Simulation summary

According to Tersoff (force field), GeSi$_5$ (Pm) has a cell volume per atom of 20 Å³ per atom.
At the DFT (PBEsol) level, ordered Ge$_{0.25}$Si$_{0.75}$ (R3m) (+1.5% biaxial strain parallel to (0001)) shows a cell volume per atom of 21 Å³ per atom.
According to DFT (PBE), Ba$_2$BiTaO$_6$ (P4/mmm) (under 8 GPa pressure) has a cell volume per atom of 15 Å³ per atom.
In the lab, unstrained LaRbS2 (R-3m) shows a volume of 30.54 Å³/atom (293 K, diffraction). At the DFT (PBEsol) level, LaRbS2 (R-3m, no. 166) (uniaxially strained by +0.8% along [0001]) shows a cell volume per atom of 30 Å³ per atom.
At the DFT (LDA) level, Nb$_6$CN$_2$ (P312) shows a cell volume per atom of 13 Å³ per atom.
According to DFT (r2SCAN), Ga$_3$AsSb$_2$ (P3m1) (+3% biaxial strain parallel to (0001)) has a cell volume per atom of 28 Å³ per atom.
According to DFT (PBEsol), Co$_2$NiSi$_6$ (Immm) (under 8 GPa pressure) has a cell volume per atom of 12 Å³ per atom.
According to DFT (PBEsol), SrCeH$_6$ (R$\bar{3}$m) has a cell volume per atom of 10 Å³ per atom.
According to MACE-MPA-0 (machine-learned potential), RuCo (Cmmm) has a cell volume per atom of 13 Å³ per atom.
At the DFT (PBE) level, TiTaGe$_2$Si$_2$ (C2) shows a cell volume per atom of 15 Å³ per atom.
According to DFT (PBE), In2GaAlO6 (P-6m2) has a cell volume per atom of 12 Å³ per atom.
According to DFT (PBEsol), MnSbO$_3$ (R3m) (-1% biaxial strain parallel to (0001)) has a cell volume per atom of 12 Å³ per atom.